Computed values

GaSiSe (space group R-3m, #166)
functional: r2SCAN+rVV10
theoretical minimum direct band gap: 1.15 eV

barium orthogermanate (space group C2/m, #12)
functional: HSE06
theoretical minimum direct band gap: 5.66 eV

CsTaS3 (space group Cmc2_1, #36)
functional: HSE06
theoretical minimum direct band gap: 1.13 eV

Ca2PbSnSi2O10 (space group P-1, #2)
functional: HSE06
theoretical minimum direct band gap: 4.12 eV

Al3SbTe2Se (space group Cmc21)
functional: HSE06
theoretical minimum direct band gap: 2.24 eV
theoretical energy gap including spin-orbit interaction: 2.03 eV

Bi2Se2S (space group Pnma, #62)
functional: r2SCAN+rVV10
theoretical minimum direct band gap: 1.27 eV

TlScS2 (space group R-3m, #166)
functional: HSE06
theoretical minimum direct band gap: 2.61 eV
theoretical energy gap including spin-orbit interaction: 1.19 eV
lab value: TlScS2 (P63/mmc): band gap 1.51 eV (optical)

K3TlNbO3F3 (space group P4mm)
functional: r2SCAN+rVV10
theoretical minimum direct band gap: 2.99 eV